First-principles data

Compound, Space group, System, Theory, Remark, Result, measured
CaCl3In, "Cmcm, No. 63", "point defect Hg_In, sublattice concentration 1/6", HSE06, -, computed largest Eg near the Fermi energy 2.734 eV; computed highest occupied to lowest unoccupied eigenvalue gap 1.205 eV; total magnetic moment per cell 1 Bohr magnetons; largest atomic spin magnetic moment 0.500 Bohr magnetons, -
As2Ba2Ca2O, "I4/mmm, No. 139", -, PBE0-1/3, -, computed largest Eg near the Fermi energy 2.178 eV; computed highest occupied to lowest unoccupied eigenvalue gap 2.178 eV, -
double perovskite strontium aluminum tantalate, "Fm-3m, No. 225", "point defect Na_Ta, sublattice concentration 1/4", PBEsol, "doubtful: the moment doesn't fit the electron count, so bands are partly filled on this k-mesh", computed largest Eg near the Fermi energy 3.528 eV; computed highest occupied to lowest unoccupied eigenvalue gap 0.000 eV, -
ordered Cs1.5Na1.5As, "R-3m, No. 166", "neutral point defect Va_Na, 32-atom supercell", HSE06, doubtful, computed largest Eg near the Fermi energy 0.382 eV; computed highest occupied to lowest unoccupied eigenvalue gap 0.382 eV, -
GeMgNb2O8, "Cm, No. 8", "point defect Sn_Nb (site 2 of 2), sublattice concentration 1/8", HSE06, doubtful, computed largest Eg near the Fermi energy 2.495 eV, -
AgAlGeO4, "I-4, No. 82", -, DD-r2SCANH, -, computed largest Eg near the Fermi energy 5.220 eV; computed highest occupied to lowest unoccupied eigenvalue gap 5.220 eV, -
LiMnAsO5, P-1, "neutral Li vacancy, 32-atom cell", mBEEF, doubtful, computed largest Eg near the Fermi energy 0.828 eV; computed highest occupied to lowest unoccupied eigenvalue gap 0.697 eV, -
AlInN3Sc, "C2/c, No. 15", "neutral point defect Al_In, 36-atom supercell", HSE06, -, computed largest Eg near the Fermi energy 3.164 eV; computed highest occupied to lowest unoccupied eigenvalue gap 3.164 eV, -
ordered Sn0.25Ge0.75O2, "C2/m, No. 12", -, HSE06, -, computed largest Eg near the Fermi energy 3.395 eV; computed highest occupied to lowest unoccupied eigenvalue gap 3.395 eV, -
SnS, P21/m, "neutral S vacancy, 32-atom cell", HSE06, -, computed largest Eg near the Fermi energy 0.792 eV; computed highest occupied to lowest unoccupied eigenvalue gap 0.792 eV, "undoped SnS (Pnma): band gap = 1.08 eV (300 K, optical absorption)"
ordered Mg0.25Cd0.5Hg0.25S, "I-42m, No. 121", "point defect Cu_Mg, sublattice concentration 1/4", r2SCAN+D3(BJ)-ATM, doubtful, computed largest Eg near the Fermi energy 1.105 eV, -
K6Fe2O5, Cm, "H substituting for O (site 2 of 3), 1 in 10", r2SCAN+rVV10, -, computed largest Eg near the Fermi energy 1.056 eV; computed highest occupied to lowest unoccupied eigenvalue gap 1.056 eV, -
ordered Cd0.75Zn0.25Se, "Pmm2, No. 25", "point defect Al_Zn, sublattice concentration 1/4", HSE06, -, computed largest Eg near the Fermi energy 1.512 eV; computed highest occupied to lowest unoccupied eigenvalue gap 0.000 eV, -
Al2As5Ga4P, "R3, No. 146", "point defect Se_As (site 2 of 3), sublattice concentration 1/20", HSE06, -, computed largest Eg near the Fermi energy 1.506 eV; computed highest occupied to lowest unoccupied eigenvalue gap 0.000 eV, -
Sb3ScSe3Te3, "Cm, No. 8", -, HSE06+D3(BJ), -, computed largest Eg near the Fermi energy 0.434 eV; computed highest occupied to lowest unoccupied eigenvalue gap 0.434 eV, -
ordered Cd0.25Hg0.25Zn0.5Se, "Pm, No. 6", -, AM05, -, computed largest Eg near the Fermi energy 0.247 eV; computed highest occupied to lowest unoccupied eigenvalue gap 0.247 eV, -
Bi2MgO6, "P42/mnm, No. 136", -, r2SCANh, -, computed largest Eg near the Fermi energy 0.842 eV; computed highest occupied to lowest unoccupied eigenvalue gap 0.842 eV, "band gap = 1.66 eV (trirutile, powder, UV-Vis diffuse reflectance)"
zirconium nitride chloride, -, "point defect O_N in a sheet, sublattice concentration 1/8", r2SCAN, -, computed largest Eg near the Fermi energy 2.497 eV; computed highest occupied to lowest unoccupied eigenvalue gap 0.000 eV, -
LiNbO3-type ZnTiO3, R3c, "In substituting for Zn, 1 in 8", optB88-vdW, -, computed largest Eg near the Fermi energy 2.833 eV; computed highest occupied to lowest unoccupied eigenvalue gap 0.000 eV, undoped ZnTiO3 (R-3): band gap = 3.1 eV
chalcopyrite copper indium diselenide, -, -, HSEsol, -, computed largest Eg near the Fermi energy 0.801 eV; computed highest occupied to lowest unoccupied eigenvalue gap 0.801 eV, band gap = 1.04 eV (298 K)
CdS2SeZn2, "Cm, No. 8", "point defect Hg_Cd (next to 4 S), sublattice concentration 1/6", HSE06, -, computed largest Eg near the Fermi energy 2.226 eV; computed highest occupied to lowest unoccupied eigenvalue gap 2.226 eV, -
Ba3Cu2Mg2Sb4, "P-3m1, No. 164", "point defect Bi_Sb (4-fold site), sublattice concentration 1/16", DD-RSH-CAM, -, computed largest Eg near the Fermi energy 0.707 eV; computed highest occupied to lowest unoccupied eigenvalue gap 0.707 eV, -
Al2SSi, "I-42d, No. 122", -, r2SCAN0, -, computed largest Eg near the Fermi energy 2.545 eV; computed highest occupied to lowest unoccupied eigenvalue gap 2.545 eV, -
silicon carbide, "P3m1, No. 156", "point defect B_C (site 5 of 5), sublattice concentration 1/20", TM, -, computed largest Eg near the Fermi energy 0.999 eV; computed highest occupied to lowest unoccupied eigenvalue gap 0.000 eV, "undoped SiC (hexagonal, P63mc): band gap = 2.86 eV (single crystal, 300 K, indirect, optical absorption)"